Simulation summary

HSEsol run on Al2 N1 P1(11-20) slab (P3m1), d_slab = 6.9 Å finished: calculated direct band gap = 2.363 eV
DFT-LDA run on Au1 In2 Sn2 (C2), Li-for-Au substitution (site 1 of 2), 1-in-6 replacement (remark: doubtful: it includes the strain energy of another functional's geometry) finished: substitution energy E_sub = 0.21 eV
GGA-PBEsol run on Mo2 P4 Ta1 W1 (Amm2), neutral missing P atom (next to 3 Mo, 2 Ta and 1 W), 24-atom simulation cell, with respect to the elemental phases finished: defect formation energy = 3.47 eV
GGA-PBEsol run on Mo1 O1 S8 W2 (Cmmm) finished: volume per atom = 26.1 Å³ per atom
GGA-PBE run on PdSe2 (Pa-3), (110) surface, 4.4 Å film finished: electron work function = 4.94 eV [expt.: PdSe2 (puckered pentagonal layered, Pbca): work function 4.88 eV (film, 20 layers, Kelvin probe force microscopy)]
r²SCAN run on MoSTe (P63mc) finished: calculated direct band gap = 1.454 eV
PBEsol0 run on C2 Hf1 Si1 (R3m), In-for-Si substitution, 1-in-7 replacement (remark: doubtful) finished: total magnetic moment per cell = 0.248 μ_B, highest spin moment of any atom = 0.012 μ_B
SevenNet-l3i5 (machine-learned potential) run on B4 Mn4 Ti3 V1 (Amm2) finished: aggregate shear-wave velocity VS = 4.397 km s⁻¹, θD from elastic constants = 679.6 K